DFT results

Formula; Symmetry; Case; Method; Remark; Highest zone-center phonon [cm⁻¹]; observed
orthorhombic Nb5Pd; Cmmm; +2% biaxial strain in the (010) plane, other dimensions held; GGA-PBEsol; without LO-TO splitting; 220; -
Ni4PdPt3; I4/mmm; -; GGA-PBEsol; without LO-TO splitting; 269; -
GaAlS3; Cc; +0.5% uniaxial strain along [001]; GGA-PBEsol; without LO-TO splitting; 492; -
trigonal In3PSTe; P3m1; -; SevenNet-l3i5 (machine-learned potential); without LO-TO splitting; 155; -
hexagonal BaMg3S4; P63/mmc; on the lattice of BaMg3Se4; r²SCAN; without LO-TO splitting; 321; -
tetragonal PbSe2; I4/mcm; +1.5% biaxial strain in the (001) plane; r²SCAN; without LO-TO splitting; 266; -
rhombohedral Bi2Te3; R-3m; +3% uniaxial strain along [11-20], other dimensions held; HSE06+D3(BJ); without LO-TO splitting; 149; unstrained Bi2Te3 (tetradymite, R-3m): highest zone-centre phonon = 134 cm⁻¹ (Raman spectroscopy)
YGe2; P6/mmm; on the lattice of YSi2; r²SCAN; without LO-TO splitting; 293; -
orthorhombic Hf2MoN3; Immm; -; PET-MAD-S 1.6 (machine-learned potential); without LO-TO splitting; 516; -
orthorhombic BaMgSe2; Cmcm; -; GGA-PBEsol; without LO-TO splitting; 316; -
hexagonal Ga2PdPtTi2; P-6m2; at 12 GPa; r²SCAN; without LO-TO splitting; 332; -
rhombohedral AsCdGaSe; R3m; -; MACE-MPA-0 (machine-learned potential); without LO-TO splitting; 211; -
rhombohedral F; R-3m; at 2 GPa; SevenNet-l3i5+D3(BJ) (machine-learned potential); "doubtful: it relaxed to a cell whose proportions differ from the given one's by over 8%; without LO-TO splitting"; 946; -
trigonal AsMg2PSr; P3m1; -; PET-OMat-S (machine-learned potential); without LO-TO splitting; 290; -
trigonal LiS2Y; P-3m1; -; SOGGA; without LO-TO splitting; 386; -
tetragonal Ag2RhTi; I4/mmm; -; r²SCAN; without LO-TO splitting; 228; -